Calculated properties

r²SCAN+rVV10 run on MgZn4O5 in #156, (10-10) slab (remark: from the mean of two faces 0.6 eV apart) finished: semilocal electron affinity = 4.51 eV, semilocal ionisation energy = 5.93 eV; vs experiment: Zn0.8Mg0.2O (P63mc): electron affinity 3.7 eV (film, UPS and UV-vis Tauc gap)
r²SCAN+rVV10 run on CdBeO2 in I-42d, (110) surface finished: semilocal electron affinity = 4.31 eV, semilocal ionisation energy = 6.24 eV
r²SCAN+rVV10 run on TaBO4 in I41/amd, (101) surface finished: semilocal electron affinity = 3.30 eV, semilocal ionisation energy = 7.38 eV
r²SCAN+rVV10 run on CoSbTe in #198, (100) slab finished: semilocal electron affinity = 4.55 eV, semilocal ionisation energy = 5.04 eV
r²SCAN+rVV10 run on MgTe in #216, (110) slab finished: semilocal electron affinity = 3.03 eV, semilocal ionisation energy = 6.12 eV
r²SCAN+rVV10 run on pyrite-type CoPS, (100) slab finished: semilocal electron affinity = 4.49 eV, semilocal ionisation energy = 5.92 eV
r²SCAN+rVV10 run on NaBiO2 in #15, (010) slab finished: semilocal electron affinity = 2.75 eV, semilocal ionisation energy = 4.15 eV
r²SCAN+rVV10 run on CaGe(PO4)2 in C2/c, (311) surface finished: semilocal electron affinity = 3.36 eV, semilocal ionisation energy = 8.63 eV
r²SCAN+rVV10 run on Al2SbAs in #122, (110) slab finished: semilocal electron affinity = 3.78 eV, semilocal ionisation energy = 5.29 eV
r²SCAN+rVV10 run on KAlTe2 in #140, (110) slab (remark: about 2.2 eV more on a face of like energy) finished: semilocal electron affinity = 1.32 eV, semilocal ionisation energy = 3.42 eV
r²SCAN+rVV10 run on Sr5V3O13 in #176, (10-11) slab (remark: a learned potential puts a cut that couldn't be used 0.10 J/m² lower) finished: semilocal electron affinity = 4.37 eV, semilocal ionisation energy = 6.25 eV
r²SCAN+rVV10 run on Cs2HgGeTe4 in I-42m, (110) surface (remark: about 2.0 eV more on a face of like energy) finished: semilocal electron affinity = 2.54 eV, semilocal ionisation energy = 3.12 eV
r²SCAN+rVV10 run on CuCd2GaTe4 in #121, (110) slab finished: semilocal electron affinity = 4.13 eV, semilocal ionisation energy = 5.08 eV
r²SCAN+rVV10 run on MgSnF4 in #5, (100) slab finished: semilocal electron affinity = 2.52 eV, semilocal ionisation energy = 6.44 eV
r2SCAN run on TlLa3O6 in #36, (110) slab finished: semilocal electron affinity = 2.92 eV, semilocal ionisation energy = 5.24 eV
r²SCAN+rVV10 run on TlDyTe4 in P4/nbm, (001) surface (remark: 4f levels left out) finished: semilocal electron affinity = 3.25 eV, semilocal ionisation energy = 3.47 eV
r²SCAN+U+rVV10 run on Li2NiO3 in #12, (001) slab (remark: about 2.6 eV more on a face of like energy) finished: semilocal electron affinity = 2.11 eV, semilocal ionisation energy = 3.77 eV
r²SCAN+rVV10 run on Mg2ZnAs2 in #156, (11-20) slab (remark: a learned potential puts a cut that couldn't be used 0.22 J/m² lower) finished: semilocal electron affinity = 3.41 eV, semilocal ionisation energy = 4.37 eV
r²SCAN+rVV10 run on Ba(BF4)F in #31, (010) slab finished: semilocal electron affinity = 1.87 eV, semilocal ionisation energy = 10.63 eV